Calculated properties

Mg2Nb2Ti (#139); HSE06; atomic volume 18.9 Å3/atom
Mo2S3Te (Pm); r²SCAN+D3(BJ); atomic volume 19.9 Å3/atom
Au3Ti2 (#129); vdW-DF2; atomic volume 18.8 Å3/atom
ordered Mg0.5Zn0.5Se (#51); r²SCAN; atomic volume 22.6 Å3/atom
Sr2PtZnN (P4/mmm); vdW-DF3-opt2; atomic volume 22.2 Å3/atom
ordered Cd0.5Hg0.5Se (#8); Stillinger-Weber (force field); atomic volume 27.9 Å3/atom
PPd2SnSr (#107); PET-OMAD-S (machine-learned potential); atomic volume 20.1 Å3/atom
Pb3Sn2S4Se (R3m); PBEsol; atomic volume 25.3 Å3/atom
FeN4 (#2), biaxial ε∥ = -3%, (001) plane; PBEsol; atomic volume 7.0 Å3/atom
In3GaAlN5 (Cm); PBE0; atomic volume 13.4 Å3/atom
ordered Mg0.75Cd0.25S (#215); LDA; atomic volume 22.4 Å3/atom
ordered In0.5Ga0.5P0.5Sb0.5 (#156), biaxial ε∥ = -3%, (0001) plane; PET-OMat-S (machine-learned potential); atomic volume 27.3 Å3/atom
CsO3 (#4); r²SCAN; atomic volume 19.7 Å3/atom
MgNb2Ni3 (#123), biaxial ε∥ = +1.6%, (001) plane; PET-OMAD-S (machine-learned potential); atomic volume 13.9 Å3/atom
Al9CuMoW (#149); r²SCAN+SOC; atomic volume 14.9 Å3/atom
K4PbSe2SnTe2 (#6); TM; atomic volume 38.9 Å3/atom
CaO5PbZr (#2); SevenNet-l3i5 (machine-learned potential); atomic volume 14.7 Å3/atom
MgGeN2 (I-42d), at 9 GPa; r²SCAN; atomic volume 11.2 Å3/atom
Co2Ge2La (#139); optB88-vdW; atomic volume 17.5 Å3/atom
ordered In0.5Ga0.5As0.25Sb0.75 (#25), biaxial ε∥ = +1%, (100) plane; SevenNet-0 (machine-learned potential); atomic volume 31.8 Å3/atom
AgAlCuGaTe4 (#82); r²SCAN; atomic volume 29.0 Å3/atom
Cu2HgPbSe2Te2 (Fmm2); r²SCAN; atomic volume 28.3 Å3/atom
ordered TaNbGe0.5Si0.5 (#99); PBEsol; atomic volume 16.4 Å3/atom
Au2BaGa2 (#139); r²SCAN+SOC; atomic volume 23.0 Å3/atom
CoNi2Pd (#123); r²SCAN-L (remark: doubtful: the cell isn't fully relaxed); atomic volume 12.0 Å3/atom
Y2VAsO8 (I-4m2); LDA; atomic volume 12.8 Å3/atom
BaSiO3 (R-3m); PBEsol; atomic volume 11.7 Å3/atom
ordered LiMg0.5Zn0.5H3 (#146), at a pressure of 12 GPa; r²SCANh; atomic volume 7.3 Å3/atom
AsCsK2O4 (#121), at a pressure of 10 GPa; LDA; atomic volume 15.9 Å3/atom
η-N2Ti3 (#166), at a pressure of 15 GPa; LDA; atomic volume 10.1 Å3/atom
AlO3Y (#74); r²SCAN; atomic volume 10.1 Å3/atom; vs experiment: AlO3Y (P63/mmc): volume 12.34 Å³/atom (diffraction)
Te (#148), at a pressure of 0.5 GPa; PBEsol; atomic volume 32.2 Å3/atom; vs experiment: Te (P3121) at ambient pressure: volume 33.99 Å³/atom (diffraction)